Simulation summary

HSE06 gives BaSrAuBi (F-43m) a computed minimum direct energy gap of 1.16 eV, a computed electronic band gap E_g with SOC included of 0.53 eV and a computed SOC-corrected minimum direct gap of 0.78 eV.
HSE06 gives ordered K1.5Na0.5SO3 (P-3m1) a computed minimum direct energy gap of 6.39 eV and a computed electronic band gap E_g with SOC included of 6.19 eV.
GW (G0W0 from r2SCAN) gives Sr2TaMoO6 (I4/m) a computed minimum direct energy gap of 2.12 eV, a computed electronic band gap E_g with SOC included of 1.77 eV, a renormalisation factor Z at the valence-band maximum of 0.72 and a renormalisation factor Z at the conduction-band minimum of 0.76.
HSE06 predicts that Tb2O2Te (I4/mmm) (remark: 4f levels left out) has a computed minimum direct energy gap of 2.97 eV, a computed electronic band gap E_g with SOC included of 1.75 eV and a computed SOC-corrected minimum direct gap of 2.69 eV.
r2SCAN gives CaCuF6 (C2/m) a computed minimum direct energy gap of 0.57 eV.
HSE06 gives C4H9N3O6 (P1) a computed minimum direct energy gap of 5.59 eV and a computed electronic band gap E_g with SOC included of 5.56 eV.
HSE06 predicts that CeNbN3 (P2_1/m) has a computed minimum direct energy gap of 2.14 eV and a computed electronic band gap E_g with SOC included of 2.05 eV.
HSE06 gives MnPS3 (manganese thiophosphate) (P-31m) a computed minimum direct energy gap of 2.94 eV. In the lab, MnPS3 (layered MPS3 structure, C2/m) shows a band gap of 2.94 eV (5 K, optical).
HSE06 gives Ba2Cu2F7 (P-1) a computed minimum direct energy gap of 0.72 eV.
HSE06 gives Cs2CaCoCl6 (Fm-3m) a computed minimum direct energy gap of 4.58 eV.
HSE06 predicts that Tl2CuAsO4 (P2_1/c) has a computed minimum direct energy gap of 2.54 eV, a computed electronic band gap E_g with SOC included of 2.38 eV and a computed SOC-corrected minimum direct gap of 2.44 eV.
HSE06 predicts that ZnMn3O10 (P-1) has a computed minimum direct energy gap of 3.69 eV.